DFT results

According to HSE06, CuPt-ordered GaAlAs2 [R3m] has a theoretical minimum direct energy gap of 1.69 eV, a theoretical SOC-corrected band gap of 1.57 eV, a density of 4.46 g/cm3 and a formation energy ΔE$_{cp}$ relative to the most competing phases of 3 meV/atom. At the r²SCAN0 level, Sr$_3$GeO$_5$ [I4/mcm, No. 140] shows a theoretical minimum direct energy gap of 5.70 eV, a density of 5.27 g/cm3 and a formation energy ΔE$_{cp}$ relative to the most competing phases of 24 meV/atom. At the HSE06 level, CuPt-ordered GaAs$_{0.5}$P$_{0.5}$ shows a theoretical minimum direct energy gap of 1.86 eV. Experiment gives GaAs0.5P0.5 (alloy, F-43m) a smallest direct gap of 2.04 eV (polycrystal, 1e+17 carriers per cm³, 300 K, electroreflectance). According to HSE06, Sr4LaO(BO3)3 [Cm] has a theoretical minimum direct energy gap of 5.72 eV. At the HSE06 level, V$_4$MgSe$_8$ [F$\bar{4}$3m, No. 216] shows a theoretical minimum direct energy gap of 1.46 eV. According to r²SCAN, GaZn$_2$CuTe$_4$ [I$\bar{4}$2m, No. 121] has a theoretical minimum direct energy gap of 1.13 eV. According to HSE06, ZrLa$_2$O$_5$ [Pnma, No. 62] has a theoretical minimum direct energy gap of 5.21 eV and a theoretical SOC-corrected band gap of 5.20 eV. At the r²SCAN+U level, Fe$_3$MnCa$_4$O$_{10}$ [P2$_1$/c, No. 14] shows a theoretical minimum direct energy gap of 1.54 eV. According to HSE06, MgAl2Se2S2 [R-3m] has a theoretical minimum direct energy gap of 3.29 eV. At the HSE06 level, Ho$_2$SeS$_2$ [Immm, No. 71] (remark: 4f levels left out) shows a theoretical minimum direct energy gap of 3.09 eV. According to HSE06, wolframite-type TaScO$_4$ has a theoretical minimum direct energy gap of 5.83 eV and a theoretical SOC-corrected band gap of 5.82 eV. According to HSE06, InSe$_3$ [P2/c, No. 13] has a theoretical minimum direct energy gap of 2.05 eV, a density of 4.09 g/cm3 and a formation energy ΔE$_{cp}$ relative to the most competing phases of 71 meV/atom. According to PBE0, ZrGeO$_4$ [I4$_1$/a, No. 88] has a theoretical minimum direct energy gap of 6.74 eV, a theoretical SOC-corrected band gap of 6.58 eV, a density of 6.07 g/cm3 and a formation energy ΔE$_{cp}$ relative to the most competing phases of -16 meV/atom. According to r²SCANh, FeCuBi$_2$O$_6$ [P2$_1$/c, No. 14] has a theoretical minimum direct energy gap of 1.18 eV, a density of 9.09 g/cm3 and a formation energy ΔE$_{cp}$ relative to the most competing phases of 76 meV/atom. According to HSE06, hexagonal MnK$_2$F$_6$ has a theoretical minimum direct energy gap of 5.85 eV, a density of 3.02 g/cm3 and a formation energy ΔE$_{cp}$ relative to the most competing phases of -57 meV/atom. Experimentally, MnK2F6 (P63mc) has a density of 3.1 g/cm³ (hexagonal, X-ray diffraction). According to HSE06, AlLiSe2 [I-42d] has a theoretical minimum direct energy gap of 3.93 eV. In experiments on AlLiSe2 (Pna21), the band gap is 3.6 eV (powder, optical band gap). According to HSE06, ordered BeGeAs$_{1.5}$P$_{0.5}$ [C2, No. 5] has a theoretical minimum direct energy gap of 1.69 eV, a density of 4.55 g/cm3 and a formation energy ΔE$_{cp}$ relative to the most competing phases of 4 meV/atom. According to HSE06, AlTi2O5 [Cmcm] has a theoretical minimum direct energy gap of 0.54 eV. According to HSE06, Sr$_2$Ge$_3$O$_8$ [P6$_3$mc, No. 186] has a theoretical minimum direct energy gap of 4.13 eV. According to HSE06, ordered GeTe$_{0.25}$Se$_{0.75}$ [R3m, No. 160] has a theoretical minimum direct energy gap of 0.37 eV. At the HSE06 level, La4O4SeS2 [Amm2] shows a theoretical minimum direct energy gap of 3.17 eV and a theoretical SOC-corrected band gap of 3.13 eV. At the HSE06 level, SnHgCu$_2$Te$_2$S$_2$ [C2, No. 5] shows a theoretical minimum direct energy gap of 0.56 eV. According to HSE06+D3, CdCuAgSiTe$_4$ [I$\bar{4}$, No. 82] has a theoretical minimum direct energy gap of 1.32 eV, a density of 6.04 g/cm3 and a formation energy ΔE$_{cp}$ relative to the most competing phases of 10 meV/atom. According to HSE06, HgCd4Te5 [R3m] has a theoretical minimum direct energy gap of 0.97 eV, a density of 6.05 g/cm3 and a formation energy ΔE$_{cp}$ relative to the most competing phases of 1 meV/atom. Experiment gives HgCd4Te5 (alloy, F-43m) a band gap of 1.05 eV (300 K, optical transmission). According to HSE06, Fe$_2$K$_4$O$_5$ [P2$_1$/c, No. 14] has a theoretical minimum direct energy gap of 4.39 eV. At the r²SCAN level, CaTi2SnO6 [Amm2] shows a theoretical minimum direct energy gap of 1.95 eV. According to HSE06+D3, ilmenite SnCdO$_3$ [R$\bar{3}$, No. 148] has a theoretical minimum direct energy gap of 3.04 eV, a density of 7.31 g/cm3 and a formation energy ΔE$_{cp}$ relative to the most competing phases of 2 meV/atom. Measurements on it find a band gap of 3.07 eV (ilmenite). Measurements on SnCdO3 (perovskite type, Pnma) find a density of 7.615 g/cm³ (X-ray cell volume). At the r²SCAN level, Ruddlesden-Popper Ba2SnO4 [I4/mmm] shows a theoretical minimum direct energy gap of 3.79 eV. At the r²SCAN level, UBa$_4$N$_4$ [C2, No. 5] shows a theoretical minimum direct energy gap of 0.33 eV. At the r²SCAN+U level, β-VTeO4 [P21/c] shows a theoretical minimum direct energy gap of 2.19 eV and a theoretical SOC-corrected band gap of 2.07 eV. At the HSE06 level, Ta$_2$AlO$_6$ [P4$_2$/mnm, No. 136] shows a theoretical minimum direct energy gap of 1.54 eV and a theoretical SOC-corrected band gap of 1.44 eV. According to r²SCAN0, Sr2Hf7O16 [R-3] has a theoretical minimum direct energy gap of 7.54 eV, a density of 9.02 g/cm3 and a formation energy ΔE$_{cp}$ relative to the most competing phases of 2 meV/atom.